Simulation summary

| Compound | Symmetry | System | Method | Remark | Result | lab value |
|---|---|---|---|---|---|---|
| MgY4In3 | - | (100)-oriented slab, thickness ≈ 10 Å, indexed as {110} in the underlying cubic cell, Hg substituted for the outermost In | DFT (PBEsol) | - | E_vac − EF 3.6 eV | - |
| NbNiSn | F-43m | neutral Nb-site vacancy (V_Nb), 24-site supercell, all Δμ = 0 relative to the elemental phases | hybrid DFT (HSE06) | doubtful: it includes the strain energy of another functional's geometry | E_form -1.2 eV | - |
| FrNaH2 | P4/nmm | (100) face, 13.5 Å thick | DFT (PBEsol) | - | valence band maximum below the vacuum level 3.7 eV | - |
| Pb2SnS3 | - | (100)-oriented slab, ~8 Å thick ({110} of the parent cubic lattice) | r²SCAN+rVV10 | - | calculated VBM–CBM gap 1.3 eV | - |
| CuMn2Se4 | Fd-3m | neutral Se on the Cu site (Se_Cu), periodic cell with 28 atoms | hybrid DFT (HSE06) | - | total spin magnetic moment of the cell 29 μ_B; maximum spin magnetic moment on a single atom 4.164 μ_B | - |
| K2PdF3Br | Amm2 | - | SevenNet-l3i5 (machine-learned potential) | - | frequency of the lowest Γ-point optical mode (negative values denote imaginary frequencies) 34.37 cm^-1 | - |
| Co3Ga2Ge2 | Immm | - | DFT (r2SCAN) | - | V/N 13 Å3/atom | - |
| In3BiTe4 | I4/mmm | (100) surface, 9.4 Å film | DFT (PBEsol) | - | γ_surf 0.3 J m-2 | - |
| Sn5Ge4Si | C2 | Pb substituting for Sn (Pb_Sn) (site 4 of 5), on 1 of 15 sublattice sites | r²SCAN+rVV10+SOC | - | DOS near EF (about ±0.4 eV) 0.081 states/eV per atom | - |
| Cs2SiH6 | Fm-3m | neutral Cs-site vacancy (V_Cs), 36-site supercell, all Δμ = 0 relative to the elemental phases | vdW-DF | doubtful: it includes the strain energy of another functional's geometry | E_form 4.1 eV | - |
| CaIrSn | P-62m | (10-10) face, 12.4 Å thick | MACE-MPA-0 (machine-learned potential) | - | γ_surf 1.0 J m-2 | - |
| Rb2NiSb2 | Cmcm | (100) face, 11.0 Å thick | HISS+SOC | - | electron affinity (EA) 3.2 eV | - |
| Hf2GaN | P63/mmc | neutral Hf vacancy, 32-atom cell | r²SCAN-L | - | DOS near EF (about ±0.4 eV) 0.306 states/eV per atom | - |
| Zn3CdSe4 | Amm2 | - | WC | - | calculated VBM–CBM gap 0.9 eV | Zn3CdSe4 (alloy, F-43m): band gap = 2.46 eV (film, 15 K, photoluminescence) |
| YRuIrB2 | I-4m2 | Pt substituting for Ru (Pt_Ru), on 1 of 5 sublattice sites | DFT (r2SCAN) | - | length of lattice vector a 3.891 Å; unit-cell parameter c 9.430 Å; ⟨dNN⟩ (dopant site, 4-fold coordination) 2.228 Å; atomic volume change ΔΩ/Ω0 -0.840 % | - |
| EuCa6 | R-3 | - | hybrid DFT (HSE06) | - | DOS near EF (about ±0.4 eV) 1.013 states/eV per atom; near-EF spin polarization 10.68 %; maximum spin magnetic moment on a single atom 7.319 μ_B | - |
| Ba2Sr2HfSnS8 | Pm | - | DFT (r2SCAN) | doubtful: the cell and its end members may not have kept one structure | E_mix (ref. BaSrSnS4 and BaSrHfS4, both P21/m) 0.490 meV atom⁻¹ | - |
| wolframite-type magnesium tungsten oxide | - | (001) face, 7.4 Å thick | LAK | - | valence band maximum below the vacuum level 7.3 eV | - |
| Hf5MoRu4 | P4/mmm | (101) face, 6.3 Å thick | DFT (r2SCAN) | - | average distance from each atom to its closest neighbor 2.617 Å; slab thickness d between the centres of the outermost atoms 5.540 Å; shortest interatomic distance d_min 2.567 Å | - |
| Cs2AgPbBr5Cl | I4mm | - | rev-vdW-DF2 | - | DOS near EF (about ±0.4 eV) 0.178 states/eV per atom | - |
| Ti2AlN MAX phase | - | Ga substituting for Al (Ga_Al), on 1 of 8 sublattice sites | PET-OMat-S (machine-learned potential) | - | substitutional energy -0.1 eV | - |
| Ru2Ir9Ni | P4/mmm | - | DFT (PBEsol) | - | DOS near EF (about ±0.4 eV) 0.979 states/eV per atom | - |
| SrMgAg | Pnma | - | DFT (PBEsol) | - | DOS near EF (about ±0.4 eV) 0.573 states/eV per atom | - |
| Ba2ZrSnO6 | Fm-3m | - | WC | - | calculated VBM–CBM gap 3.7 eV | BaZr0.5Sn0.5O3 (alloy, Pm-3m): band gap = 4.2 eV (UV-vis diffuse reflectance at room temperature) |
| Sb4Se5S | - | 2D sheet | r²SCAN+D4 | doubtful: it includes the strain energy of another functional's geometry | alloy formation energy referenced to the corresponding Sb2S3 and Sb2Se3 sheets -3.24 meV atom⁻¹ | - |
| ScHf4In5 | P4/mmm | neutral N interstitial (N_i), periodic cell with 40 atoms | SG4 | - | DOS near EF (about ±0.4 eV) 0.715 states/eV per atom | - |
| Ca2IrB | R3m | neutral Ca-site vacancy (V_Ca) (site 2 of 2), periodic cell with 28 atoms | vdW-DF | - | DOS near EF (about ±0.4 eV) 0.579 states/eV per atom | - |
| Pt5Cu6 | P1 | - | DFT (PBEsol) | - | DOS near EF (about ±0.4 eV) 0.738 states/eV per atom | - |
| MnRu7Si4 | Cm | middle pair | DFT (r2SCAN) | - | DOS near EF (about ±0.4 eV) 0.667 states/eV per atom; near-EF spin polarization 1.72 %; total spin magnetic moment of the cell 5.824 μ_B; maximum spin magnetic moment on a single atom 3.271 μ_B | - |
| Hf2SnSSe5 | Cm | sheet, 2 layers | r²SCAN+D3(BJ) | - | electron affinity (EA) 5.7 eV | - |
| InGa2Sb3 | Cmc2_1 | (110) face, 4.3 Å thick | DFT (PBEsol) | - | γ_surf 0.4 J m-2 | - |
| Pd5Al6 | C2/m | Zn substituting for Al (12-fold site), 1 in 30 | GAM | - | DOS near EF (about ±0.4 eV) 0.337 states/eV per atom | - |